As₃Cd₂Cs₄Mg₂Sb [Fmm2]; r2SCAN; volume per atom: 32.9 Å³ per atom
ordered Mg₀.₅Zn₀.₅O [Pmmn]; PET-OMAD-S+D3(BJ) (machine-learned potential); volume per atom: 9.3 Å³ per atom
FeO₆Pd₂ [P3̄1m]; r²SCAN+rVV10; volume per atom: 10.8 Å³ per atom
BrF₂GeTl [P2₁/m]; LDA; volume per atom: 21.6 Å³ per atom
Ag2CdSnS2Se2 [P1]; r2SCAN; volume per atom: 26.3 Å³ per atom
ordered Si₀.₅Ge₀.₅ [P6̄m2]; SevenNet-l3i5 (machine-learned potential); volume per atom: 22.0 Å³ per atom
alpha-ZrNCl [Pmmn]; r²SCAN+rVV10; volume per atom: 19.6 Å³ per atom [experiment: ZrNCl (R-3m): volume = 17.29 Å³/atom (diffraction)]
Ir₃Nb [R3̄m]; AM05; volume per atom: 14.6 Å³ per atom [experiment: Ir3Nb (Pm-3m): volume = 14.75 Å³/atom (diffraction)]
Cr₅Si₂Ti [P4̄m2]; PBEsol; volume per atom: 11.6 Å³ per atom
Ba₂S₂Se₂Ta [I4/mmm]; PET-OMat-S (machine-learned potential); volume per atom: 27.7 Å³ per atom
La2GaTe [Cmcm]; r2SCAN; volume per atom: 31.6 Å³ per atom
Co₂Ni₃Pt₂ [C2/m]; PBEsol; volume per atom: 11.9 Å³ per atom
K2Pt [Fm-3m]; PBEsol; volume per atom: 34.8 Å³ per atom
Nb₂Ni₄Si₈TiZr [I4mm]; SevenNet-l3i5 (machine-learned potential); volume per atom: 14.1 Å³ per atom
Pt2Te [P63/mmc]; PBEsol; volume per atom: 19.2 Å³ per atom
Pd4AgO8 [C2/m]; r2SCAN; volume per atom: 13.8 Å³ per atom
As₄HfTi₄Zr₃ [Amm2]; HSE06; volume per atom: 17.4 Å³ per atom
BGaNP [C2/m]; HSE06+D3; volume per atom: 13.9 Å³ per atom
Al₃Mn₄Ta [P4/mmm]; r2SCAN; volume per atom: 14.4 Å³ per atom
tantalum carbosulfide [C2/m]; rVV10; volume per atom: 16.4 Å³ per atom
BiInPd₄Sb₂ [Imm2]; HSE06; volume per atom: 20.7 Å³ per atom
PdSi₂ [Pnnm]; MACE-MPA-0 (machine-learned potential); volume per atom: 16.1 Å³ per atom
AsCa₂PPd₂ [Cm]; PBEsol; volume per atom: 20.1 Å³ per atom
MoNi₃Pt₃ [P6₃/m]; PBEsol; volume per atom: 13.1 Å³ per atom
AlGa₃PSb₃ [P3m1]; HSE06; volume per atom: 26.6 Å³ per atom
calcium hexafluorotitanate [Fm3̄m]; PBEsol; volume per atom: 17.4 Å³ per atom [experiment: CaTiF6 (R-3m): volume = 16.99 Å³/atom (diffraction)]
Al₂Ba₁₂Zn [I4/m]; HSE06; volume per atom: 52.9 Å³ per atom
monoclinic lutetium oxide; PBEsol; volume per atom: 12.7 Å³ per atom [experiment: Lu2O3 (I213): volume = 14.02 Å³/atom (diffraction)]
HgMg₂S₄Zn [I4̄2m]; PBEsol; volume per atom: 22.3 Å³ per atom
AuCu₃In [Imma]; PBEsol; volume per atom: 14.4 Å³ per atom
AgCuS₂SiTe₂Zn [C2]; SevenNet-0 (machine-learned potential); volume per atom: 24.2 Å³ per atom
CaFeGe₂Mn [I4̄m2]; PET-OMat-S (machine-learned potential); volume per atom: 17.1 Å³ per atom